First-principles data

hexagonal Pt$_{4}$GeV in P$\bar{6}$m2, (0001) in-plane biaxial strain of +2.4%, no out-of-plane cell relaxation by r2SCAN meta-GGA -> spin polarization around the Fermi energy 47.30 %, largest on-site spin moment 1.762 μ_B, E(ε) − E(0) 26.46 meV/atom, mean in-plane stress σ$_{∥}$ (positive = tensile) 11.01 GPa
orthorhombic CrVO$_{4}$ in Pmn2$_{1}$ by DFT (PBEsol) (remark: doubtful: the average over energy may be far from the value at the Fermi level itself, and can even change the other way) -> spin polarization around the Fermi energy 92.66 %
rhombohedral Ba$_{2}$Zr$_{2}$V$_{3}$O$_{12}$ in R$\bar{3}$ by vdW-DF-cx (remark: doubtful: the average over energy may be far from the value at the Fermi level itself, and can even change the other way) -> spin polarization around the Fermi energy 95.66 %
Fe$_{2}$PCl, atomically thin sheet by DFT (PBEsol) -> spin polarization around the Fermi energy -8.93 %, largest on-site spin moment 2.082 μ_B
cubic Sr$_{2}$ScReO$_{6}$ in Fm$\bar{3}$m, under biaxial strain of +2.25% in the (001) plane by DFT (PBEsol) (remark: doubtful) -> spin polarization around the Fermi energy 26.32 %, largest on-site spin moment 0.529 μ_B
cubic LiPbTiH$_{6}$ in F$\bar{4}$3m, (001) in-plane biaxial strain of +2%, no out-of-plane cell relaxation by DFT (PBE) (remark: doubtful) -> spin polarization around the Fermi energy 60.19 %
trigonal EuSnN$_{2}$ in P3m1, under biaxial strain of -0.8% in the (0001) plane by r2SCAN meta-GGA (remark: doubtful) -> spin polarization around the Fermi energy 84.67 %
rhombohedral Pd$_{2}$Ni$_{5}$ in R$\bar{3}$m, ferromagnetic by r2SCAN meta-GGA -> spin polarization around the Fermi energy -72.02 %, largest on-site spin moment 0.830 μ_B
VSnSe$_{4}$, atomically thin sheet, biaxially strained in plane by +1.6% by DFT (PBE) (remark: doubtful) -> spin polarization around the Fermi energy 57.83 %, largest on-site spin moment 0.871 μ_B
orthorhombic CoPtGeSi in Pmm2 by DFT (PBE) (remark: doubtful) -> spin polarization around the Fermi energy -47.77 %, largest on-site spin moment 0.272 μ_B
orthorhombic BaCoSO in Cmcm, under uniaxial strain of +2.25% in the [010] direction by DFT (PBEsol) (remark: doubtful) -> spin polarization around the Fermi energy -49.27 %
cubic SrRuO$_{3}$, pressurized to 7.5 GPa by DFT (PBE) -> spin polarization around the Fermi energy 4.91 %, largest on-site spin moment 0.860 μ_B [experiment: SrRuO3 (Pnma): ordered moment 1.4 μB (for Ru, at a low temperature, by neutron diffraction, on a powder)]
tetragonal Fe$_{2}$Pt$_{2}$Ni in I4mm by DFT (PBEsol) -> spin polarization around the Fermi energy -32.93 %, largest on-site spin moment 2.764 μ_B
ScTa3Fe8 in P3m1, spins ferromagnetic by DFT (PBE) -> spin polarization around the Fermi energy -9.23 %
Li4Fe3CoS8 in R-3m by DFT (PBEsol) -> spin polarization around the Fermi energy -78.63 %, largest on-site spin moment 0.953 μ_B
rhombohedral CdCuO$_{2}$ in R3m by DFT (PBE) (remark: doubtful) -> spin polarization around the Fermi energy -37.61 %